r²SCAN predicts that LTT La2NiO4 has a maximum local moment m_max of 1.52 μB, a magnetization of 0.00 T and a min(E_non-FM) − EFM of -185 meV per magnetic atom. In the lab, it shows an ordered moment of 1.7 μB (for Ni, roughly).